First-principles data

crystal & space group & case & method & remark & result & experimental value \\
\hline
F$_{6}$RaV & #166 & - & LAK & doubtful: it includes the strain energy of another functional's geometry & formation energy -3.71 eV per atom & - \\
Rb2TeCl4Br2 & I4/mmm & - & vdW-DF3-opt1 & - & formation energy -1.44 eV per atom & - \\
AlBN2 & P3m1 & +1.5% biaxial strain in the (0001) plane & DFT-LDA & - & average volume per atom 8.2 Å³ per atom & - \\
AuCu$_{3}$Sn$_{4}$ & #12 & - & DFT-LDA & - & theoretical energy gap 0.00 eV & - \\
Cd$_{3}$Hg$_{4}$Se$_{2}$Te$_{5}$ & #160 & - & r²SCAN & - & mass density 6.823 g cm⁻³; nearest-neighbor distance averaged over all atoms 2.768 Å; length of lattice vector a 4.570 Å; cell parameter along the c axis 78.14 Å; average distance from the Cd site to its 4 nearest neighbors 2.789 Å & - \\
C24H14N2O2Se2 & P21/c & - & rVV10 & - & average volume per atom 10.2 Å³ per atom & - \\
InAlBi2 & Amm2 & - & r²SCAN & doubtful: it includes the strain energy of another functional's geometry & formation energy -0.03 eV per atom & - \\
CoTi$_{7}$ & #200 & - & mBEEF & - & formation energy 0.08 eV per atom & - \\
ordered AgGe$_{0.5}$Si$_{0.5}$Te$_{2}$ & #42 & - & PET-OMat-S (machine-learned potential) & - & bulk modulus 31 GPa & - \\
CoSi$_{2}$Ta$_{2}$ & #127 & - & HSE & - & DOS within ~0.2 eV of E$_{F}$ 0.392 states/eV per atom & - \\
Al$_{2}$CuNi & #44 & +3% (001) biaxial strain, out-of-plane dimension fixed & r²SCAN & - & nearest-neighbor distance averaged over all atoms 2.537 Å; shortest Al–neighbor distance in the first coordination shell 2.531 Å; distance from aluminum to the furthest atom in its first coordination sphere 2.828 Å & - \\
NiRhTa$_{5}$V & #1 & ordered P1 structure with 50% unlike-atom pairs & GGA-PBEsol & - & formation energy -0.19 eV per atom & - \\
PdSi$_{2}$Zr$_{2}$ & #71 & under 6 GPa & r²SCAN & - & length of lattice vector a 3.768 Å; lattice constant b 5.344 Å; cell parameter along the c axis 8.151 Å; mass density 6.981 g cm⁻³; nearest-neighbor distance averaged over all atoms 2.527 Å; shortest Pd–neighbor distance in the first coordination shell 2.410 Å & - \\
C$_{16}$H$_{12}$N$_{8}$O$_{2}$ & #2 & - & DFT-LDA & - & theoretical energy gap 2.06 eV & - \\
Sc2Co2Al & Immm & - & r²SCAN & - & Θ$_{D}$ (elastic) 375.5 K & - \\
AsB$_{6}$P$_{5}$ & #8 & +1.12% [001]/[010] shear strain & HSE & - & theoretical minimum direct band gap 2.073 eV & - \\
CoPt$_{3}$ & #12 & moments aligned ↑↑↓ & r²SCAN & - & magnetic moment per atom 0.25 μB per atom & Co0.25Pt0.75 (Pm-3m): saturation moment per atom 0.61 μB \\
Bi$_{2}$Ru & #12 & - & GGA-PBEsol & - & bulk modulus 53 GPa & - \\
chromium diarsenide (CrAs$_{2}$) & #34 & under 10 GPa & MN12-SX & doubtful: the gap is so narrow that the bands may be crossed or inverted & theoretical energy gap 0.08 eV & - \\
Se$_{6}$TaTi$_{2}$ & #12 & -3.6% (001) biaxial strain, out-of-plane dimension fixed & HSEsol & - & DOS within ~0.2 eV of E$_{F}$ 0.296 states/eV per atom & - \\
Au$_{2}$CoGaSc$_{4}$ & #166 & - & GGA-PBEsol & - & elastic stiffness coefficient c$_{33}$ 192.5 GPa; elastic stiffness coefficient c$_{44}$ 34.34 GPa; Poisson's ratio (Voigt–Reuss–Hill average) 0.348; longitudinal acoustic velocity (polycrystalline average) 4.441 km s⁻¹; speed of sound (shear waves, polycrystal) 2.143 km s⁻¹; Θ$_{D}$ (elastic) 274.8 K & - \\
Al$_{5}$Co$_{2}$Cu$_{2}$Ni & #8 & at the lattice parameters of Ru$_{2}$NiCu$_{2}$Al$_{5}$ & vdW-DF & - & DOS within ~0.2 eV of E$_{F}$ 0.499 states/eV per atom & - \\
AsCaCd$_{2}$Sb & #156 & at the lattice parameters of CaMg$_{2}$AsSb & GGA-PBEsol & - & elastic stiffness coefficient c$_{44}$ 22.15 GPa; Poisson's ratio (Voigt–Reuss–Hill average) 0.290; longitudinal acoustic velocity (polycrystalline average) 3.794 km s⁻¹; speed of sound (shear waves, polycrystal) 2.064 km s⁻¹; Θ$_{D}$ (elastic) 233.3 K & - \\
C4H5N3Se & P-1 & at 3 GPa & rVV10 & without LO-TO splitting & highest optical phonon frequency at Γ 3153 1/cm & - \\
ordered Si$_{0.2}$Ge$_{0.8}$ & #166 & ε$_{biax}$ = -2% in the (11$\bar{2}$0) plane & HSE & - & theoretical energy gap 0.67 eV & unstrained Si0.2Ge0.8 (diamond, random alloy, Fd-3m): band gap 0.85 eV (300 K) \\
C$_{3}$H$_{12}$GaN & #160 & under 2 GPa & HSE06+D3 & - & length of lattice vector a 8.720 Å; cell parameter along the c axis 6.289 Å; mass density 1.586 g cm⁻³; nearest-neighbor distance averaged over all atoms 1.221 Å; shortest H–neighbor distance in the first coordination shell 1.089 Å; distance from hydrogen to the furthest atom in its first coordination sphere 1.555 Å & C3H12GaN (R3m) at ambient pressure: a = 9.297, c = 6.665 Å (150 K, diffraction) \\
Au$_{3}$Cu & #139 & - & HSE & - & DOS within ~0.2 eV of E$_{F}$ 0.213 states/eV per atom; average band velocity magnitude at E$_{F}$ 14.17 10⁵ m/s; arithmetic mean of the Voigt and Reuss shear moduli 24.70 GPa; Young's modulus (Voigt–Reuss–Hill average) 70.05 GPa; elastic stiffness coefficient c$_{11}$ 156.8 GPa; elastic stiffness coefficient c$_{12}$ 145.5 GPa & - \\
RbCrS2O8 & P-3 & - & HSE & doubtful & m$_{h}$* (harmonic average over directions) 6.183 m_e & - \\
Ni$_{3}$Ru & #221 & - & OFR2 & - & average volume per atom 11.2 Å³ per atom & - \\
Hg$_{3}$Mg$_{2}$O$_{6}$Zn & #12 & - & r²SCAN & - & bulk modulus 111 GPa & - \\
SrRuO3 & I4/mcm & - & GGA-PBEsol & - & magnetic moment per atom 0.32 μB per atom & SrRuO3 (orthorhombic perovskite, Pnma): saturation moment per atom 0.28 μB \\
NaNbS$_{2}$ & #187 & - & r²SCAN & - & electron effective mass m* 0.57 m_e & - \\